Simulation summary

At the PET-MAD-S 1.6 (machine-learned potential) level, rock-salt ScP (Fm-3m) shows a formation energy of -1.71 eV/atom. Experiment gives it a formation enthalpy of -343 kJ/mol (298 K, Knudsen effusion at 1767-2209 K).